Simulation summary

DFT (r2SCAN) predicts that BaPt2Sb2 (space group C2/m) has a density of 10.51 g/cm^3, a decomposition energy ΔEd (compound minus competing phases) of -35 meV per atom, a crystal binding energy relative to isolated atoms of 4.60 eV/atom and a DOS(EF) of 0.50 per eV per atom.
DFT (r2SCAN) predicts that Ba₂Pd₂Sn (space group Fdd2, #43) has a magnetization M of 0.00 μB/atom.
r2SCAN+U gives LiAl₃Cr₂O₈ (space group Imm2, #44) (element: Li) an E_hull after complete Li extraction of 142 meV per atom.
r2SCAN+rVV10 predicts that orthorhombic BiSbSe₃ has a density of 6.74 g/cm^3, a decomposition energy ΔEd (compound minus competing phases) of 5 meV per atom and a crystal binding energy relative to isolated atoms of 3.05 eV/atom.
DFT (r2SCAN) gives Ti₅Al₁₁ (space group P4mm, #99) a heat of formation of -0.45 eV/atom.
r2SCAN+rVV10 gives ZrIBr (space group P3̄m1, #164) a density of 5.93 g/cm^3, a decomposition energy ΔEd (compound minus competing phases) of 39 meV per atom and a crystal binding energy relative to isolated atoms of 4.21 eV/atom.
DFT-PBE predicts that La₂MgNiO₆ (space group P2₁/c, #14) has a calculated energy gap of 1.15 eV.
DFT (r2SCAN) predicts that V₂Ir₆B (space group Fm3̄m, #225) has an atomic volume of 13.4 A^3/atom.
G0W0@r2SCAN, before the exciton gives Ba₂SrCl₆ (space group Immm, #71) a calculated QP gap Eg (G₀W₀, no e–h interaction) of 8.20 eV.
hybrid DFT (HSE06) predicts that Na₃LaBr₆ (space group C2, #5) has a calculated energy gap of 5.48 eV.
DFT-PBE gives Ba₃Mn₂Sb₂F₄ (space group I4/mmm, #139) an atomic volume of 23.3 A^3/atom.
hybrid DFT (HSE06) gives Sc₃AsS₃ (space group Pc, #7) a calculated minimum direct energy gap of 0.84 eV.
DFT (r2SCAN) predicts that Mg₃CrSe₄ (space group Pm3̄m, #221) has a heat of formation of -1.26 eV/atom.
DFT-PBE predicts that Ba₂V₅O₉ (space group P4/mmm, #123) (no spin) has a density of 6.09 g/cm^3, a crystal binding energy relative to isolated atoms of 6.13 eV/atom and a DOS(EF) of 0.31 per eV per atom.
r2SCAN+D4 predicts that AsSeI (space group P21/c) has a heat of formation of -0.18 eV/atom.
PBE against the same mixture gives CsTcH₈ (space group Cc, #9) (compare: mixture) a PBE energy relative to the mixture of competing phases of 59 meV per atom.
DFT-PBE gives Cs5RbPdTe2 (space group I-4m2) a heat of formation of -0.67 eV/atom.
DD-r2SCANH with spin-orbit coupling predicts that GaSbO₄ (gallium antimonate) (space group I4₁md, #109) has a calculated energy gap of 4.07 eV.
r2SCAN+rVV10 gives NiBr2 (space group I41/amd) an atomic volume of 23.0 A^3/atom. In experiments on NiBr2 (R-3m), the volume is 24.21 Å³/atom (diffraction).
DFT (r2SCAN) gives Li₃FeN₂ (lithium nitridoferrate(III)) (space group Ibam, #72) a site magnetic moment (max.) of 2.97 Bohr magnetons, a saturation magnetisation μ_0M_s of 0.00 T and an energy of the lowest non-ferromagnetic order relative to the ferromagnetic state of -747 meV per magnetic atom.
DFT (r2SCAN) predicts that YIrSi (space group Pnma, #62) has a heat of formation of -1.14 eV/atom.
r2SCAN+D4 gives BiF₃ (bismuth fluoride) (space group R3̄, #148) an atomic volume of 21.7 A^3/atom. As measured, BiF3 (Fm-3m) has a volume of 12.09 Å³/atom (295 K, diffraction).
DFT (r2SCAN) gives Rb₃NiO₂(TeO₃) (space group P1̄, #2) an atomic volume of 21.9 A^3/atom.
r2SCAN+U predicts that CuCoO₂ (space group C2/m, #12) has a density of 6.46 g/cm^3 and a decomposition energy ΔEd (compound minus competing phases) of 40 meV per atom.
DFT-PBE gives BaLaTe2 (space group R-3m) a calculated energy gap of 0.00 eV.
r2SCAN+rVV10 predicts that La₂Os₂I (space group P6₃/mmc, #194) has a density of 9.09 g/cm^3, a decomposition energy ΔEd (compound minus competing phases) of -42 meV per atom, a crystal binding energy relative to isolated atoms of 6.03 eV/atom and a DOS(EF) of 0.89 per eV per atom.
DFT-PBE gives RbLuTe₂ (space group R3̄m, #166) a heat of formation of -1.32 eV/atom.
DFT (r2SCAN) gives Li2CrS2Cl (space group R-3m) a heat of formation of -1.55 eV/atom.
DFT (r2SCAN) predicts that LaCo₂Ge₂ (space group I4/mmm, #139) has a density of 7.70 g/cm^3, a decomposition energy ΔEd (compound minus competing phases) of -12 meV per atom, a crystal binding energy relative to isolated atoms of 4.77 eV/atom and a DOS(EF) of 0.64 per eV per atom.
hybrid DFT (HSE06) gives Ag5BiSe4 (space group P2/m) a calculated minimum direct energy gap of 0.53 eV.
hybrid DFT (HSE06) gives TlGeBr₃ (space group Pna2₁, #33) a calculated minimum direct energy gap of 2.60 eV.
HSE06+D3 predicts that KSbS₂ (space group Fdd2, #43) has a heat of formation of -0.81 eV/atom.